HSE06 run on InGaS3 (space group P6_1), ruthenium replacing gallium, site fraction 1/6 finished: theoretical E_LUMO − E_HOMO = 0.000 eV
PBEsol run on Ba2AlTe4 (space group P2_1/m), bromine replacing tellurium (site 1 of 3), site fraction 1/16 (remark: doubtful) finished: DOS near EF (about ±0.4 eV) = 0.115 states/eV per atom
PET-OMat-S (machine-learned potential) run on Cu4Al7NiO16 (space group P2/m), far pair (remark: doubtful: the cells may differ in a second way, such as a distortion that only some of them made, so their differences needn't come from the stated change) finished: energy of the pair relative to the two isolated defects = 0.102 eV
r2SCAN+rVV10 run on CrMn3S6 (space group R-3) finished: DOS near EF (about ±0.4 eV) = 0.382 states/eV per atom, spin polarisation in the vicinity of the Fermi level = 95.40 %, maximum site-projected spin moment = 4.120 μB
HSE06 run on AlB2-type CrB2 (space group P6/mmm), (10-11) surface, 3.9 Å film (remark: doubtful) finished: work function φ = 5.13 eV; vs experiment: CrB2 (P6/mmm): work function 3.2 eV (298 K)
HSE06 run on AgInTe2 (space group I-42d), Lu substituting for In, 1 in 8 finished: substitution energy E_sub = -1.80 eV
HSE06 run on BiPO4 (space group Cmcm) finished: mean atomic volume = 13.6 Å3/atom; vs experiment: BiPO4 (P21/m): volume 13.44 Å³/atom (diffraction)
r2SCAN run on ordered NbWS1.5Se2.5 (space group Pm), iodine replacing selenium (site 1 of 5), site fraction 1/10 finished: DOS near EF (about ±0.4 eV) = 0.354 states/eV per atom
mBEEF run on TaCo4Al5 (space group P4/mmm), (110) facet, film 8.0 angstroms in thickness finished: work function φ = 4.76 eV
rMS-RPBEl run on ScHfTe4 (space group P2/m), sheet, 3 layers finished: work function φ = 5.40 eV
PET-OMat-S (machine-learned potential) run on Ni6In2C (space group Fm-3m), (111) facet, film 13.0 angstroms in thickness finished: surface energy = 1.24 J/m^2
HSE06 run on TiCoSi (space group P-62m), manganese replacing titanium, x_Mn = 11.1% finished: DOS near EF (about ±0.4 eV) = 0.307 states/eV per atom, spin polarisation in the vicinity of the Fermi level = -8.31 %, total spin moment per cell = 15.43 μB, maximum site-projected spin moment = 4.012 μB